First-principles data

compound & space group & case & functional & remark & result & observed \\
\hline
Cu2GeO4 & C2/c, monoclinic & iron dopant on a germanium site, 1/4 substitution & r2SCAN & - & computed widest DOS gap near the Fermi level E_F 0.522 eV; computed energy separation between the highest filled and lowest empty states 0.000 eV & - \\
SSeW & P-6m2, hexagonal & iodine dopant on a sulfur site, 1/8 substitution & HSE06+D3(BJ) & - & computed widest DOS gap near the Fermi level E_F 0.806 eV; computed energy separation between the highest filled and lowest empty states 0.000 eV & SSeW (P3m1): optical gap = 1.89 eV (film, 1 layer, 4 K, reflectance contrast and photoluminescence) \\
Fe2Pt9Sc & P4/mmm, tetragonal & - & r2SCAN & not the ground state & lattice parameter a 3.924 Å; c lattice constant 11.75 Å & - \\
AgHfInS3 & Cmcm, orthorhombic & (1 1 0) face, slab thickness = 3.5 Å & r2SCAN & - & computed lowest direct band-gap energy E_dir 0.377 eV & - \\
CoSi2Zr & Immm, orthorhombic & - & TM & - & DOS near E_F (about ±0.4 eV) 0.375 states/eV per atom & - \\
BaGa & I4/mmm, tetragonal & tin dopant on a gallium site, 25% Sn doping & r2SCAN & doubtful: the cells may differ in a second way, such as a distortion that only some of them made, so their differences needn't come from the stated change & DOS near E_F (about ±0.4 eV) 0.601 states/eV per atom & - \\
yttrium orthovanadate (YVO4) & I41/amd, tetragonal & - & LDA & - & cell volume per atom 12.7 A^3/atom & volume = 13.28 Å³/atom (diffraction) \\
AlGe2LaTi & I-4m2, tetragonal & vanadium dopant on a titanium site, 1/5 substitution & LDA & doubtful: it includes the strain energy of another functional's geometry & substitution energy E_sub 1.09 eV & - \\
Al4Cu2NiRh & Amm2, orthorhombic & neutral aluminum vacancy (site 2 of 2), 32 atoms per supercell & r2SCAN & - & mean radial shift ⟨Δr⟩ of the defect's first neighbours (negative if inward) -0.041 Å; greatest distance moved by any host atom 0.189 Å & - \\
YAuO2 & R-3m & neutral Y interstitial, 28-atom cell, from the pure elements & r2SCAN & - & formation enthalpy -1.90 eV & - \\
CsTlTe & P3m1 & - & HSE06 & - & formation enthalpy -0.74 eV per atom & - \\
Br2Li4NNa & R-3m, rhombohedral & (11-20) face, slab thickness = 7.6 Å & HSE06 & - & surface formation energy 0.27 J/m2 & - \\
AuGaZr4 & P4/mcc, tetragonal & - & r2SCAN & - & lattice parameter a 6.787 Å; c lattice constant 5.412 Å & - \\
Pd2Ta & Immm, orthorhombic & antimony dopant on a tantalum site, 1/9 substitution & PBEsol & - & substitution energy E_sub 0.83 eV & - \\
2H-niobium diselenide & P63/mmc, hexagonal & - & PBEsol+SOC & - & DOS near E_F (about ±0.4 eV) 0.734 states/eV per atom & - \\
Cd2MgSe3 & Imm2, orthorhombic & (0 1 0) face, slab thickness = 6.4 Å & HSEsol & - & computed lowest direct band-gap energy E_dir 2.727 eV & - \\
Ba3YSb2O9 & P-3m1 & - & LDA & - & DOS near E_F (about ±0.4 eV) 0.086 states/eV per atom & - \\
Sn2Si4C3Ge3 & P1 & neutral Si-on-Sn antisite (next to 1 C), 24-atom cell & r2SCAN+SOC & - & DOS near E_F (about ±0.4 eV) 0.138 states/eV per atom & - \\
Ba2BiLi2Sb & P-6m2, hexagonal & (11-20) face, slab thickness = 12.3 Å & TASK & - & E_vac − E_VBM 3.14 eV & - \\
YFe4Si2 & P42/mnm & (100) surface, 7.0 Å film & PET-OMat-S (machine-learned potential) & - & surface formation energy 2.03 J/m2 & - \\
AlGaP2 & P3m1, trigonal & neutral aluminum vacancy (site 3 of 4), relative to the pure elements, supercell of 48 atoms & r2SCAN & - & formation enthalpy 5.39 eV & - \\
NbNiPZr & P21/m, monoclinic & neutral nickel on the zirconium site, 32 atoms per supercell & HSE06 & - & DOS near E_F (about ±0.4 eV) 0.499 states/eV per atom & - \\
AgAuSr & Pnma, orthorhombic & lanthanum dopant on a strontium site, 1/8 substitution & HISS & - & DOS near E_F (about ±0.4 eV) 0.342 states/eV per atom & - \\
Al6Sc2Zr & P6/mmm, hexagonal & (10-10) face, slab thickness = 6.6 Å & r2SCAN+rVV10 & - & DOS near E_F (about ±0.2 eV) 0.550 states/eV per atom & - \\
alpha-cristobalite GeO2 & P41212 & Pb substituting for Ge, 1 in 8 & GW (G0W0 from r2SCAN) & - & computed widest DOS gap near the Fermi level E_F 4.849 eV; computed energy separation between the highest filled and lowest empty states 4.849 eV & undoped GeO2 (rutile, P42/mnm): band gap = 4.6 eV \\
Hf3RhCo2Al3 & P-62m & (10-10) surface, 5.9 Å film & MGGAC & doubtful & DOS near E_F (about ±0.2 eV) 0.780 states/eV per atom & - \\
Pb6Se5Te & C2/m & neutral Pb vacancy (site 1 of 2), 36-atom cell, from the pure elements & rVV10 & doubtful: it includes the strain energy of another functional's geometry & formation enthalpy 2.01 eV & - \\
Au4Al & I4/m & (001) surface, 9.5 Å film & r2SCAN+SOC & doubtful: it includes the strain energy of another functional's geometry & surface formation energy 1.23 J/m2 & - \\
C2Hf4InZn & P-6m2, hexagonal & germanium dopant on an indium site, 1/4 substitution & HSE06 & - & DOS near E_F (about ±0.4 eV) 0.337 states/eV per atom & - \\
Cs2S4SrZn2 & C2/m, monoclinic & (0 1 0) face, slab thickness = 8.1 Å & PBEsol & - & EA 2.43 eV & - \\
LaNiCu2 & R3m & - & r2SCAN+rVV10 & - & DOS near E_F (about ±0.2 eV) 0.499 states/eV per atom; average band velocity magnitude at E_F 3.859 10⁵ m/s & - \\
Al2BaPt2 & I4/mmm, tetragonal & - & SevenNet-l3i5 (machine-learned potential) & - & incompressibility 57 GPa & - \\